1. BiS2 (space group C2/m), +1.6% uniaxial strain along [001]: CHGNet 0.3.0+D3(BJ) (machine-learned potential) (remark: doubtful: it relaxed to a cell whose proportions differ from the given one's by over 8%) volume 22.2 Å³ per atom
2. TiRh2Al5 (space group P2/m): hybrid DFT (HSE06) theoretical band gap 0.00 eV
3. C2N2S2Se (space group Pnma), at 1 GPa: r2SCAN+D4 theoretical band gap 2.27 eV
4. sellaite (magnesium fluoride): DFT (r2SCAN) volume 10.7 Å³ per atom; vs experiment: volume = 10.73 Å³/atom (diffraction)
5. BiInSnTe4, two-dimensional structure, uniaxial Δa/a0 = +3%, with a the shortest lattice vector: HSEsol (remark: doubtful) electron affinity 4.32 eV
6. Co3Cu2Ho (space group #191): BLYP+U magnetic moment 1.25 μB per atom
7. Cs2LiTiCl6 (space group P-3m1): hybrid DFT (HSE06) largest spin moment on one atom 0.868 μB
8. AgAuNiSn (space group #156), external pressure of 5 GPa: DFT (LDA) volume 16.0 Å³ per atom